Computed values

When BeO (P63mc) at ambient pressure is measured, the band gap is 10.6 eV. At the GGA-PBEsol level, wurtzite beryllia (external pressure of 2 GPa) shows a computed smallest direct gap of 7.563 eV.
Experimentally, unstrained Cu2ZnSnSe4 (tetragonal (kesterite or stannite), I-4) has a band gap of 0.95 eV (300 K, spectroscopic ellipsometry). According to HSE, stannite CZTSe (under uniaxial strain of -0.8% in the [110] direction) has a computed smallest direct gap of 0.702 eV, an energy relative to the unstrained cell of 0.394 meV/atom and a uniaxial stress, positive in tension of -0.660 GPa.
At the HISS level, PbBaTe2 (R-3m, No. 166) (with the lattice vectors of SrPbTe2) shows a computed smallest direct gap of 2.405 eV.
According to r2SCAN+SOC, SnBi4S7 (P-3m1) (-2.4% uniaxial strain along [11-20]) has a computed smallest direct gap of 0.340 eV.
According to HSE, Al2GaP2N (Imm2, No. 44) has a computed smallest direct gap of 1.595 eV and a hole mass (harmonic mean over directions) of 0.354 m_e.
At the AM05 level, ScAlN2 (P-4m2) (+2% biaxial strain in the (110) plane, other dimensions held) shows a computed smallest direct gap of 2.886 eV.
At the HSE level, InGa2P2Sb (Imm2) (-1.5% uniaxial strain along [010]) shows a computed smallest direct gap of 0.881 eV, an energy relative to the unstrained cell of 1.909 meV/atom and a uniaxial stress, positive in tension of -1.660 GPa.
According to HSE06@PBE, BAl2PAs2 (I-4m2) has a computed smallest direct gap of 1.767 eV.
At the DD-RSH-CAM level, CdSrCs2Cl6 (Fm-3m, No. 225) shows a computed smallest direct gap of 7.485 eV.
Experimentally, CaZnOS (P63mc) has a band gap of 3.7 eV (hexagonal). At the HSE level, calcium zinc oxysulfide (P63mc, No. 186) shows a computed smallest direct gap of 4.056 eV.
In experiments on unstrained RuSi (P213), the band gap is 0.26 eV (electrical transport). At the TASK level, B20 ruthenium monosilicide (+3% [001] uniaxial strain, lateral dimensions fixed) shows a computed smallest direct gap of 0.414 eV.
At the LDA level, MgCd4Te5 (I-4m2) shows a computed smallest direct gap of 0.949 eV.
Experiment gives InCuSr2O3S (P4/nmm) a band gap of 2.29 eV (powder, diffuse reflectance). According to HISS+SOC, InCuSr2O3S (P4/nmm, No. 129) has a computed smallest direct gap of 2.745 eV.
At the HSE level, Al3NPAs (Imm2) (-0.5% uniaxial strain along [010]) shows a computed smallest direct gap of 1.198 eV.
According to LDA, InGa3P2Sb2 (P-4m2) (remark: doubtful: the gap is so narrow that the bands may be crossed or inverted) has a computed smallest direct gap of 0.079 eV.
At the GGA-PBEsol level, SnCaSeO6 (P312, No. 149) shows a computed smallest direct gap of 2.470 eV.
At the HSE level, In2AlGaSe4 (Cm) shows a computed smallest direct gap of 1.676 eV.
At the HSE06+D3 level, Li2H6PtO6 (P-3, No. 147) (-2.25% biaxial strain in (0001), no Poisson relaxation) shows a computed smallest direct gap of 4.644 eV, an energy relative to the unstrained cell of 4.278 meV/atom and a mean in-plane stress, positive in tension of -3.568 GPa.
According to HSE, GaInSc3N5 (R3m, No. 160) has a computed smallest direct gap of 2.928 eV.
At the HISS level, Fe2KIO6 (R3, No. 146) shows a computed smallest direct gap of 4.545 eV and a largest spin moment on one atom of 4.121 μB.
When unstrained WS2 (3R, R3m) is measured, the smallest direct gap is 2.06 eV (77 K, A exciton transition energy, exciton binding not added). According to DD-RSH-CAM, 3R-tungsten disulphide (R3m, No. 160) (under uniaxial strain of -1.2% in the [1-100] direction) has a computed smallest direct gap of 2.439 eV.
According to LAK, Al3NP2 (P-4m2, No. 115) (under uniaxial strain of +3% in the [001] direction) has a computed smallest direct gap of 0.887 eV.
According to HSEsol, GeSi2 (Imma) has a computed smallest direct gap of 1.472 eV.
According to DD-RSH-CAM+SOC, Al2Ga2PSb2As (C2, No. 5) has a computed smallest direct gap of 1.528 eV.
At the GGA-PBEsol level, NaSbW2O8 (I-4) shows a computed smallest direct gap of 2.682 eV.
At the PBE0-1/3 level, gamma-triphosphorus pentanitride (external pressure of 16 GPa) shows a computed smallest direct gap of 6.160 eV.
At the HSE level, AlSiCN (P3m1, No. 156) (external pressure of 8 GPa) shows a computed smallest direct gap of 5.749 eV.
At the DD-RSH-CAM level, ordered Zr0.5Ti0.5S3 (Pm, No. 6) (sheared by +1.8% between the [010] and [001] axes) shows a computed smallest direct gap of 1.675 eV.
According to r²SCAN, Pb2AgYS4 (P2/m, No. 10) (with the lattice vectors of YAgSn2S4) has a computed smallest direct gap of 1.561 eV.
In the lab, unstrained MgO (Fm-3m) shows a band gap of 7.77 eV (reflectance). According to LC-ωPBE, magnesia (under uniaxial strain of +0.5% in the [111] direction) has a computed smallest direct gap of 12.26 eV, an energy relative to the unstrained cell of 0.243 meV/atom and a uniaxial stress, positive in tension of 1.838 GPa.
At the LMBJ level, dreyerite (BVO) (+0.8% (001) biaxial strain) shows a computed smallest direct gap of 3.177 eV.
At the AM05 level, ZrNH (F-43m, No. 216) shows a computed smallest direct gap of 1.752 eV.